{"compound": "Heusler SnHfNi₂", "lab value": "Debye temperature 280 K (Heusler)", "method": "DFT (PBEsol)", "longitudinal velocity of sound [km s⁻¹]": 4.59, "S-wave velocity VS [km s⁻¹]": 2.15, "θ_Debye [K]": 288}
{"compound": "Ti2GeC MAX phase", "space_group": "P63/mmc", "lab value": "Debye temperature 625 K (211 MAX phase, calorimetric)", "method": "r2SCAN+D4", "longitudinal velocity of sound [km s⁻¹]": 7.57, "S-wave velocity VS [km s⁻¹]": 4.54, "θ_Debye [K]": 632}
{"compound": "InP", "lab value": "longitudinal speed of sound 5.13 km/s (zincblende, 300 K), transverse speed of sound 3.103 km/s (zincblende, 300 K, one of two shear modes), Debye temperature 321 K", "method": "optB86b-vdW", "longitudinal velocity of sound [km s⁻¹]": 4.71, "S-wave velocity VS [km s⁻¹]": 2.56, "θ_Debye [K]": 284}
{"compound": "fct PtFe", "lab value": "PtFe (L1_0, P4/mmm): Debye temperature 340 K (correlated Debye model)", "method": "DFT (PBE)", "longitudinal velocity of sound [km s⁻¹]": 4.70, "S-wave velocity VS [km s⁻¹]": 2.51, "θ_Debye [K]": 343}
{"compound": "α-CaF₂", "lab value": "longitudinal speed of sound 6.674 km/s (fluorite, 295.5 K, Hill average of single-crystal constants, pulse ultrasonic), transverse speed of sound 3760 m/s, Debye temperature 474 K (fluorite, calorimetric)", "method": "rVV10", "longitudinal velocity of sound [km s⁻¹]": 6.68, "S-wave velocity VS [km s⁻¹]": 3.59, "θ_Debye [K]": 496}
{"compound": "In₄Se₃", "space_group": "No. 58", "lab value": "longitudinal speed of sound 3.15 km/s (polycrystal, ultrasonic measurement), transverse speed of sound 1.81 km/s (polycrystal, ultrasonic measurement), Debye temperature 198 K (from elastic constants, ultrasonic pulse-echo)", "method": "DFT (PBE)", "longitudinal velocity of sound [km s⁻¹]": 2.75, "S-wave velocity VS [km s⁻¹]": 1.57, "θ_Debye [K]": 166}
{"compound": "marcasite CrSb₂", "lab value": "Debye temperature 281 K (orthorhombic marcasite, single crystal, calorimetric, heat capacity)", "method": "AM05", "longitudinal velocity of sound [km s⁻¹]": 4.46, "S-wave velocity VS [km s⁻¹]": 2.60, "θ_Debye [K]": 305}
{"compound": "Al₃Pd₂Sm", "space_group": "No. 191", "method": "AM05", "longitudinal velocity of sound [km s⁻¹]": 5.49, "S-wave velocity VS [km s⁻¹]": 3.10, "θ_Debye [K]": 394}
{"compound": "Ti2AlC MAX phase", "space_group": "P63/mmc", "lab value": "longitudinal speed of sound 8.525 km/s (polycrystal, ultrasonic speeds of sound), transverse speed of sound 5.423 km/s (polycrystal, resonant ultrasound spectroscopy), Debye temperature 741 K (211 MAX phase, from elastic constants)", "method": "DFT (PBE)", "longitudinal velocity of sound [km s⁻¹]": 8.50, "S-wave velocity VS [km s⁻¹]": 5.33, "θ_Debye [K]": 725}
{"compound": "Ge", "lab value": "longitudinal speed of sound 5.5 km/s (single crystal), transverse speed of sound 3.18 km/s (298 K, quasi-isotropic), Debye temperature 375 K (single crystal, from elastic constants, measured elastic constants)", "method": "revTPSS", "longitudinal velocity of sound [km s⁻¹]": 5.02, "S-wave velocity VS [km s⁻¹]": 3.05, "θ_Debye [K]": 351}
{"compound": "hexagonal WC", "space_group": "No. 187", "lab value": "longitudinal speed of sound 6900 m/s, or 6.9 km/s, transverse speed of sound 4.3 km/s (ceramic, hot-pressed, 2.8 wt% W2C, about 1% porosity), Debye temperature 453 K", "method": "vdW-DF3-opt2", "longitudinal velocity of sound [km s⁻¹]": 7.07, "S-wave velocity VS [km s⁻¹]": 4.29, "θ_Debye [K]": 644}
{"compound": "PtAs2", "space_group": "Pa-3", "lab value": "Debye temperature 325 K (approximate)", "method": "SCAN", "longitudinal velocity of sound [km s⁻¹]": 5.28, "S-wave velocity VS [km s⁻¹]": 3.11, "θ_Debye [K]": 391}
{"compound": "Na2Ti2As2O", "space_group": "I4/mmm", "method": "revPBE+D3", "longitudinal velocity of sound [km s⁻¹]": 5.54, "S-wave velocity VS [km s⁻¹]": 3.12, "θ_Debye [K]": 387}
{"compound": "zinc-blende HgSe", "space_group": "F-43m", "lab value": "Debye temperature 151 K (from elastic constants, 10 MHz pulse-echo elastic constants)", "method": "r2SCAN+D4", "longitudinal velocity of sound [km s⁻¹]": 2.96, "S-wave velocity VS [km s⁻¹]": 1.29, "θ_Debye [K]": 139}
{"compound": "c-BP", "lab value": "Debye temperature 980 K (sphalerite, approximate, low-temperature form)", "method": "PBE+D3", "longitudinal velocity of sound [km s⁻¹]": 11.4, "S-wave velocity VS [km s⁻¹]": 7.45, "θ_Debye [K]": 1076}
{"compound": "chalcopyrite CdSnAs2", "space_group": "I-42d", "lab value": "transverse speed of sound 2.06 km/s, Debye temperature 223 K (from elastic constants)", "method": "r2SCAN+D3", "longitudinal velocity of sound [km s⁻¹]": 4.03, "S-wave velocity VS [km s⁻¹]": 2.13, "θ_Debye [K]": 232}
{"compound": "chalcopyrite InCuTe₂", "lab value": "longitudinal speed of sound 3.52 km/s (at room temperature, by ultrasonic pulse-echo, on a polycrystal), transverse speed of sound 1.853 km/s (polycrystal, 295 K, ultrasonic pulse-echo), Debye temperature 191.4 K (low-temperature limit)", "method": "DFT (PBE)", "longitudinal velocity of sound [km s⁻¹]": 3.46, "S-wave velocity VS [km s⁻¹]": 1.84, "θ_Debye [K]": 192}
{"compound": "YbB₆", "space_group": "No. 221", "lab value": "Debye temperature 763 K", "method": "vdW-DF2", "longitudinal velocity of sound [km s⁻¹]": 6.89, "S-wave velocity VS [km s⁻¹]": 3.93, "θ_Debye [K]": 558}
{"compound": "Th3P4-type La₃Se₄", "lab value": "Debye temperature 201 K (calorimetric, low-temperature heat capacity)", "method": "SCAN", "longitudinal velocity of sound [km s⁻¹]": 3.90, "S-wave velocity VS [km s⁻¹]": 1.85, "θ_Debye [K]": 207}
{"compound": "PtHg2", "space_group": "P4/mmm", "lab value": "Debye temperature 167 K (tetragonal, from two-phase Hg63Pt37 sample, Mössbauer recoil-free fraction)", "method": "r2SCAN+rVV10", "longitudinal velocity of sound [km s⁻¹]": 3.16, "S-wave velocity VS [km s⁻¹]": 1.43, "θ_Debye [K]": 168}
{"compound": "WZnO₄", "space_group": "No. 13", "method": "r2SCAN+D3", "longitudinal velocity of sound [km s⁻¹]": 5.54, "S-wave velocity VS [km s⁻¹]": 2.72, "θ_Debye [K]": 407}
{"compound": "Bi₄Pd₃Ce₃", "space_group": "No. 220", "method": "LAK", "longitudinal velocity of sound [km s⁻¹]": 3.26, "S-wave velocity VS [km s⁻¹]": 1.69, "θ_Debye [K]": 188}
{"compound": "Mn₂CaO₄", "space_group": "No. 57", "method": "RPBE", "longitudinal velocity of sound [km s⁻¹]": 5.20, "S-wave velocity VS [km s⁻¹]": 3.32, "θ_Debye [K]": 455}
{"compound": "cubic perovskite SnBaO₃", "lab value": "longitudinal speed of sound 6150 m/s (cubic perovskite), transverse speed of sound 3333 m/s (cubic, single crystal, 298 K), Debye temperature 522 K (cubic, ceramic, from elastic constants, about 95% dense, ultrasonic pulse-echo)", "method": "rVV10", "longitudinal velocity of sound [km s⁻¹]": 6.10, "S-wave velocity VS [km s⁻¹]": 3.61, "θ_Debye [K]": 486}